Computed values

[r2SCAN] hexagonal zinc telluride (space group #186): low-frequency dielectric constant = 10; vs experimental value: ZnTe (zincblende): static permittivity = 10.1 (clamped)
[r2SCAN] trigonal zinc sulphide (space group #156): low-frequency dielectric constant = 9; vs experimental value: ZnS (ZnS type): static permittivity = 8.3
[PBEsol] rhombohedral Al2Ca3Te6 (space group #146), biaxial ε_∥ = -2%, (0001) plane (remark: doubtful): low-frequency dielectric constant = 13
[r2SCAN] spinel CdIn2O4 (space group Fd-3m): low-frequency dielectric constant = 10
[r2SCAN] monoclinic ZnN6 (space group #5), biaxial ε_∥ = -0.8%, (001) plane: low-frequency dielectric constant = 5
[r2SCAN+D3(BJ)] lime (CaO), +1.6% strain along the [110] axis, no transverse cell relaxation: low-frequency dielectric constant = 14; vs experimental value: unstrained CaO (NaCl type, Fm-3m): static permittivity = 12
[r2SCAN] rhombohedral CaNa2GeCl6 (space group #146), biaxial ε_∥ = -2.25%, (0001) plane: low-frequency dielectric constant = 14
[r2SCAN] monoclinic Al2SSe2 (space group #9), with the lattice vectors of Ga2SSe2: low-frequency dielectric constant = 8
[LDA] cubic SnOsNbLi (space group #216): low-frequency dielectric constant = 45
[PBEsol] tetragonal Cd3Be2Te5 (space group #119): low-frequency dielectric constant = 11
[PBEsol] K2AlH5 (space group P4/mmm): low-frequency dielectric constant = 7
[r2SCAN] trigonal AlSiCN (space group #156), (0001) in-plane biaxial strain of +2.4%, no out-of-plane cell relaxation: low-frequency dielectric constant = 10
[r2SCAN] hexagonal CdCaOS (space group #186), with the lattice vectors of CaCdOSe: low-frequency dielectric constant = 13
[PBEsol] tetragonal BiAlCa2O6 (space group #87): low-frequency dielectric constant = 34
[PBEsol] rhombohedral CsClF6 (space group #148), biaxial ε_∥ = +0.8%, (0001) plane: low-frequency dielectric constant = 9
[PBEsol] Cd2GaPN4 (space group Pmn21) (remark: doubtful): low-frequency dielectric constant = 12
[r2SCAN+D3(BJ)-ATM] rhombohedral GaLuF6 (space group #148): low-frequency dielectric constant = 6
[PBEsol] orthorhombic Al3GaInAs5 (space group #44) (remark: doubtful): low-frequency dielectric constant = 13
[r2SCAN] rhombohedral ScIn3O6 (space group #148), with the lattice vectors of Y3ScO6: low-frequency dielectric constant = 18
[r2SCAN] monoclinic Sr2Li3NaSe4 (space group #8): low-frequency dielectric constant = 9
[PBEsol] rhombohedral Cs3PS3 (space group #160), uniaxially strained by +1.5% along [1-100]: low-frequency dielectric constant = 10
[PBEsol] monoclinic AgCuB2S2Se2 (space group #5), biaxial ε_∥ = -0.8%, (010) plane: low-frequency dielectric constant = 11
[PBEsol] SrMg3S4 (space group Cmmm): low-frequency dielectric constant = 19
[PBEsol] rhombohedral ordered Cs0.5K0.5H (space group #160): low-frequency dielectric constant = 8
[BLYP] cubic copper(I) tetracyanoborate (space group #215), uniaxially strained by -4.5% along [001]: low-frequency dielectric constant = 3
[PBEsol] triclinic ordered Si2.25Ge0.75N4 (space group #1): low-frequency dielectric constant = 9
[r2SCAN] rutile germania: low-frequency dielectric constant = 13; vs experimental value: static permittivity = 14.5 (single crystal, in the basal plane, infrared reflectance)
[r2SCAN+D4] orthorhombic silver aluminium sulfide (space group #33), pressurized to 4 GPa: low-frequency dielectric constant = 7
[GAM] BaTiN2 (space group P4/nmm) (remark: doubtful): low-frequency dielectric constant = 47
[PBEsol] orthorhombic Cu2AgPS4 (space group #31), +2.4% strain along the [010] axis, no transverse cell relaxation (remark: doubtful): low-frequency dielectric constant = 11
[PBEsol] tetragonal Cd3BeSe4 (space group #121) (remark: doubtful): low-frequency dielectric constant = 11
[r2SCAN] Nb2O5 (space group C2/m), +0.8% uniaxial strain along [100]: low-frequency dielectric constant = 39; vs experimental value: unstrained Nb2O5 (amorphous): static permittivity = 41.4 (ac value)